## Ti2Zr2MoC5 (R3m), neutral Zr-on-Mo antisite, 40-atom cell, from the pure elements
r2SCAN results
formation energy: -1.81 eV

## monoclinic Li2LaYTe4 (P2/m), substitutional Na on the Li site (site 2 of 2), substitution level 1/8
r2SCAN results
lattice constant a: 7.605 Å
lattice constant b: 4.470 Å
lattice constant c: 7.751 Å
mean distance from the doped site to its 6 nearest neighbours: 3.130 Å
change in volume per atom: 1.348 %

## orthorhombic GaTaO4 (Pnc2)
r2SCAN+rVV10 results
computed widest gap near the Fermi level: 4.009 eV
computed gap between filled and empty levels: 4.009 eV
observed: GaTaO4 (P2/c): band gap = 4.61 eV (powder, diffuse reflectance)

## TaNbAsP (Cc), Pb substituting for As (site 1 of 2), 1 in 8
r2SCAN+SOC results
computed gap between filled and empty levels: 0.000 eV

## tetragonal ThCo9Si2 (I41/amd)
r2SCAN results
lattice constant a: 9.630 Å
lattice constant c: 6.391 Å

## orthorhombic InBiTe (Pnma), substitutional Sb on the Te site, substitution level 1/8
HSE06 results
computed gap between filled and empty levels: 0.000 eV

## CaBe2N2 (I4/mcm)
HSE06 results
computed widest gap near the Fermi level: 3.691 eV
computed gap between filled and empty levels: 3.691 eV

## tetragonal ZrIrIn5 (P4/mmm), neutral In vacancy defect (12-fold site), 28-atom host supercell
HSE06 results
density of states within about 0.4 eV of the Fermi level: 0.315 states/eV per atom

## Sc2FePt, (110) slab, around 11 Å in thickness
PBEsol results
lattice constant a: 4.496 Å
lattice constant b: 6.237 Å
mean distance to the nearest neighbour: 2.686 Å
height between the outermost atoms: 9.081 Å

## YIrGe (Pnma), (110) surface, 3.6 Å film
r2SCAN+SOC results
remark: doubtful: it includes the strain energy of another functional's geometry
surface energy: 1.73 J/m²

## MgY2 (P4/mmm), (110) surface, 5.2 Å film
r2SCAN results
density of states within about 0.2 eV of the Fermi level: 1.456 states/eV per atom

## NaAlSe2 (C2/m), neutral Na-on-Al antisite, 48-atom cell
HSE06 results
computed widest gap near the Fermi level: 2.755 eV
computed gap between filled and empty levels: 2.755 eV